Q: What does DFT-PBEsol give for orthorhombic GeNi (Pnma, #62)?
A: The D_calc is 8.312 g/cm3, the average nearest-neighbor distance is 2.324 Å, the unit cell dimension a is 5.298 Å, the b lattice parameter is 3.460 Å, the c lattice constant is 5.726 Å and the mean bond length between the Ge site and its 8 nearest neighbours is 2.514 Å.
As measured, it has a = 5.381, b = 3.428, c = 5.811 Å (on the paper's own axes).

Task: estimate the DFT-PBEsol result for GeSiVZr (Pmm2, #25) (under an applied pressure of 5 GPa).
Answer: distance from germanium to the furthest atom in its first coordination sphere 3.055 Å and volume change -3.256 %

Task: estimate the rev-vdW-DF2 result for rhenium molybdenum telluride (ReMoTe₄) (P6̄m2, #187).
Answer: D_calc 8.583 g/cm3, average nearest-neighbor distance 2.718 Å, unit cell dimension a 3.594 Å, c lattice constant 13.71 Å and mean bond length between the Re site and its 6 nearest neighbours 2.694 Å

Q: What does DFT-PBE give for Ge₂HfSi₂Ti (F222, #22) (remark: without LO-TO splitting)?
A: The maximum zone-center phonon frequency (no LO-TO splitting) is 322 cm^-1.

Q: What does DFT-PBE give for Cd₂S₃Te₃Zn₄ (Cm, #8) ((001) biaxial strain, ε = +1%)?
A: The E_strained − E_unstrained is 1.165 meV atom⁻¹ and the mean biaxial stress (tension positive) is 0.697 GPa.

Q: What does PET-OMat-S (machine-learned potential) give for ruthenium iron carbide (RuFe₃C₄) (R3, #146)?
A: The ΔH_f is 0.5 eV per atom.

Task: estimate the MACE-MPA-0 (machine-learned potential) result for copper indium gallium oxide (Cu₃In₂GaO₆) (P3̄m1, #164).
Answer: average volume per atom 13 Å³ per atom

Task: estimate the PET-OMat-S (machine-learned potential) result for Ge₃Ni₄Si (Cm, #8).
Answer: average volume per atom 13 Å³ per atom

Task: estimate the PET-MAD-S 1.6 (machine-learned potential) result for GeSi (Pmm2, #25) ((001) biaxial strain, ε = -1.5%).
Answer: minimum optical phonon frequency ω_min at the Γ point (imaginary modes negative) 71.15 cm^-1

Q: What does DFT-r2SCAN give for Al2InGa3As6 (P31m) (+1.6% biaxial strain in the (0001) plane)?
A: The average electron effective mass is 0.07 mₑ.

Q: What does PET-OMat-S (machine-learned potential) give for titanium niobium vanadium nitride (Ti₂Nb₂VN₅) (I4mm, #107) ((100) biaxial strain, ε = -1%)?
A: The E_strained − E_unstrained is 2.985 meV atom⁻¹ and the mean biaxial stress (tension positive) is -4.715 GPa.

Q: What does WC give for Li2LuCl5 (I4/m) (-2.25% uniaxial strain along [110], other dimensions held) (remark: doubtful)?
A: The harmonic mean of the directional hole effective masses is 1.221 mₑ.

Task: estimate the r2SCAN+D4 result for lithium chloride (LiCl) (I4/mmm, #139).
Answer: ΔH_f -2.1 eV per atom
Experimentally, LiCl (Fm-3m) has a formation enthalpy of -408.6 kJ/mol (298 K).

Task: estimate the DFT-PBE result for AgBaNaSe₄Sn (C2, #5) (under an applied pressure of 2 GPa) (remark: doubtful).
Answer: static dielectric constant ε_0 13

Q: What does DFT-PBEsol give for CsFGeI₂ (Pm, #6)?
A: The theoretical band gap E_g is 0.9 eV.

Q: What does PBE+U give for potassium cobalt tin oxide (KCoSn₃O₈) (Cm, #8)?
A: The average volume per atom is 13 Å³ per atom.

Q: What does GLLB-SC give for GeSiO4 (P21/c) (+2% uniaxial strain along [001])?
A: The average electron effective mass is 0.38 mₑ.

Task: estimate the PET-MAD-S 1.6 (machine-learned potential) result for indium gallium antimonide (InGaSb₂) (P3m1, #156) ((101̄0) biaxial strain, ε = -1%).
Answer: minimum optical phonon frequency ω_min at the Γ point (imaginary modes negative) 40.20 cm^-1

Q: What does DFT-PBEsol give for AsB₃N₂ (Imm2, #44)?
A: The ΔH_f is -0.3 eV per atom.

Task: estimate the SevenNet-l3i5+D3(BJ) (machine-learned potential) result for lead aluminum zirconium oxide (PbAl₂ZrO₆) (R32, #155).
Answer: average volume per atom 10 Å³ per atom

Q: What does DFT-r2SCAN give for Mg4HfTiO8 (P2221) (+2.4% biaxial strain in the (001) plane)?
A: The E_strained − E_unstrained is 8.012 meV atom⁻¹ and the mean biaxial stress (tension positive) is 4.840 GPa.

Task: estimate the Tersoff (force field) result for Ge₅Si₉ (R3m, #160) ((101̄0) biaxial strain, ε = +0.5%).
Answer: E_strained − E_unstrained 0.624 meV atom⁻¹ and mean biaxial stress (tension positive) 0.934 GPa

Q: What does DFT-PBEsol give for potassium lanthanum aluminum telluride (K₂LaAlTe₄) (C2/m, #12)?
A: The ΔH_f is -1.0 eV per atom.

Task: estimate the PBE+U result for barium gadolinium manganese oxide (BaGd₂MnO₅) (P4/mbm, #127).
Answer: ΔH_f -3.1 eV per atom

Task: estimate the DFT-PBE result for intermetallic TaRuCoAl (P4mm, #99) ((001) biaxial strain, ε = +1.5%).
Answer: minimum optical phonon frequency ω_min at the Γ point (imaginary modes negative) 130.4 cm^-1

Task: estimate the DFT-PBE result for Al₃As₃GaSb (Ima2, #46).
Answer: harmonic mean of the directional hole effective masses 0.190 mₑ

Q: What does DFT-r2SCAN give for a sheet of TiPtSe2Te2 (+4% uniaxial strain along a shortest lattice vector, other dimensions held)?
A: The theoretical minimum direct energy gap is 0.337 eV.

Task: estimate the PET-OMat-S (machine-learned potential) result for titanium cobalt gold phosphide (Ti₂CoAuP₂) (Pmn2₁, #31).
Answer: average volume per atom 14 Å³ per atom

Task: estimate the DFT-PBE result for GaAlN2 (R3m).
Answer: minimum optical phonon frequency ω_min at the Γ point (imaginary modes negative) 176.8 cm^-1

Task: estimate the CHGNet 0.3.0+D3(BJ) (machine-learned potential) result for C₃GeO₈ (C2, #5) (uniaxial strain ε = +1% along [100]).
Answer: E_strained − E_unstrained 0.208 meV atom⁻¹ and uniaxial stress (tension positive) 0.819 GPa

Q: What does DFT-r2SCAN give for BGaP₂ (R3m, #160) ((0001) biaxial strain, ε = -2%)?
A: The E_strained − E_unstrained is 10.55 meV atom⁻¹ and the mean biaxial stress (tension positive) is -5.386 GPa.

Task: estimate the DFT-r2SCAN result for copper magnesium selenide (CuMgSe₂) (R3m, #160) (uniaxial strain ε = +2% along [0001]).
Answer: density of states within about 0.2 eV of the Fermi energy 0.567 states/eV per atom and average Fermi velocity 3.543 10⁵ m/s